DFT results

formula; space group; case; theory; result; experiment
infinite-layer NiLaO2; -; under biaxial strain of -0.8% in the (001) plane; DFT-PBEsol; "lattice parameter a 3.854 angstrom; c lattice constant 3.369 angstrom; crystallographic density Dx 7.619 g cm⁻³; average nearest-neighbour interatomic distance 2.085 angstrom; minimum first-shell distance around Ni 1.927 angstrom; maximum first-shell bond length around nickel 1.927 angstrom"; unstrained NiLaO2 (infinite-layer tetragonal, P4/mmm): a = 3.958, c = 3.363 Å (300 K, powder XRD)
IrCrTa2; P4/mmm, no. 123; under 16 GPa pressure; DFT-r2SCAN; "lattice parameter a 3.062 angstrom; c lattice constant 6.192 angstrom; crystallographic density Dx 17.34 g cm⁻³; average nearest-neighbour interatomic distance 2.632 angstrom; minimum first-shell distance around Ta 2.602 angstrom; maximum first-shell bond length around tantalum 3.306 angstrom"; -
Ir3Ru; I4/mmm, no. 139; -; DFT-r2SCAN; "lattice parameter a 3.827 angstrom; c lattice constant 7.658 angstrom; crystallographic density Dx 20.07 g cm⁻³; average nearest-neighbour interatomic distance 2.706 angstrom"; -
GaInSe2Te; Cm, no. 8; under biaxial strain of -0.75% in the (001) plane; r2SCAN+D3(BJ); "lattice parameter a 6.922 angstrom; b-axis length 3.999 angstrom; c lattice constant 20.06 angstrom; crystallographic density Dx 5.661 g cm⁻³; average nearest-neighbour interatomic distance 2.551 angstrom; minimum first-shell distance around Ga 2.327 angstrom"; -